Sn2GeSiO8 (Imm2), -3.6% biaxial strain in the (001) plane by GGA-PBE -> lattice constant a 6.289 Å, lattice constant b 6.322 Å, lattice constant c 6.189 Å, density 6.292 g/cm³, mean distance to the nearest neighbour 1.860 Å, shortest distance from Si to its first shell of neighbours 1.771 Å
Fe2PtNi (Cmmm, no. 65), -3% uniaxial strain along [001] by GGA-PBE -> lattice constant a 5.203 Å, lattice constant b 7.522 Å, lattice constant c 2.567 Å, density 12.08 g/cm³, mean distance to the nearest neighbour 2.567 Å, shortest distance from Ni to its first shell of neighbours 2.567 Å
Cu2InAlO4 (P-3m1, no. 164) by HSE06 -> calculated smallest direct gap 3.419 eV
LaBi2FeO6 (R3, no. 146) by PET-OMat-S (machine-learned potential) -> elastic constant C11 136.9 GPa, elastic constant C12 114.4 GPa, elastic constant C13 50.08 GPa, elastic constant C33 99.47 GPa, elastic constant C44 23.94 GPa
La4CuInO8 (C2/m, no. 12) by SevenNet-0 (machine-learned potential) (remark: without LO-TO splitting) -> top optical phonon 548 cm-1
NaCl-type scandium arsenide by r²SCAN -> volume 20.6 Å³/atom; vs measured: volume 20.39 Å³/atom (diffraction)
vacancy-ordered double perovskite cesium hexachloroplumbate(IV), +2.25% uniaxial strain along [111] by PBE+D3(BJ) -> calculated smallest direct gap 1.440 eV
Zr2NbN3 (Immm, no. 71), +2.4% biaxial strain in the (001) plane by GGA-PBE -> longest distance from Nb to its first shell of neighbours 2.320 Å, strain normal to the (001) plane -1.820 %
HfMoTe4 (P-6m2) by GGA-PBE (remark: doubtful: it includes the strain energy of another functional's geometry) -> energy of formation -0.43 eV/atom
Cd5S2Se2Te (I-4m2), -0.75% biaxial strain in the (100) plane by GGA-PBEsol -> lattice constant c 29.96 Å, density 5.466 g/cm³, mean distance to the nearest neighbour 2.592 Å, shortest distance from S to its first shell of neighbours 2.542 Å, longest distance from S to its first shell of neighbours 2.552 Å, strain normal to the (100) plane 0.756 %
TaMoSe4 (P-6m2, no. 187) by PBE+D3(BJ) -> density of states within about 0.2 eV of the Fermi level 0.438 states/eV per atom
TlNb4O5F (P4/mmm, no. 123) by SevenNet-l3i5 (machine-learned potential) -> energy of formation -2.07 eV/atom
Ru2RhAgAl4 (R-3m, no. 166) by PW91 -> density of states within about 0.2 eV of the Fermi level 0.393 states/eV per atom
Hf2CrN3 (P-3m1), +4.5% biaxial strain in the (0001) plane by PET-OMat-S (machine-learned potential) -> volume 11.2 Å³/atom
SiC7 (P-43m), +2.4% biaxial strain in the (001) plane, other dimensions held by GGA-PBE (remark: doubtful) -> energy relative to the unstrained cell 20.14 meV/atom
vanadium dioxide(R) by vdW-DF2 -> calculated band gap 0.00 eV; vs measured: VO2 (phase not stated): band gap 0.6 eV (insulating phase)
SnSiO4 (Cmmm) by MACE-MPA-0+D3(BJ) (machine-learned potential) -> lowest optical phonon at the zone centre (negative if imaginary) 135.3 cm⁻¹
Hf5CN4 (R-3m, no. 166), +1.5% uniaxial strain along [1-100] by GGA-PBE -> lattice constant a 3.261 Å, lattice constant c 39.24 Å, density 13.37 g/cm³, mean distance to the nearest neighbour 2.268 Å, shortest distance from N to its first shell of neighbours 2.263 Å, longest distance from N to its first shell of neighbours 2.340 Å
MgGeN2 (P3m1) by r2SCAN+D3(BJ) -> volume 11.8 Å³/atom
orthorhombic silver difluoride by r2SCAN+D3(BJ) (remark: doubtful) -> lattice constant c 5.571 Å; vs measured: a = 5.568, b = 5.831, c = 5.101 Å (orthorhombic Pbca, single crystal, single-crystal X-ray diffraction, on the paper's own axes)
TiTaC (P3m1, no. 156) by PET-OMat-S (machine-learned potential) (remark: without LO-TO splitting) -> top optical phonon 614 cm-1
SnSi5C6 (Pm, no. 6), +1.5% biaxial strain in the (001) plane by GFN1-xTB (tight binding) -> mean electron mass 0.43 m_e
CdSnS2 (P4mm) by rev-vdW-DF2 (remark: doubtful) -> density of states within about 0.2 eV of the Fermi level 0.126 states/eV per atom
BaPbCu2O4 (Amm2, no. 38) by GGA-PBE -> volume 16.2 Å³/atom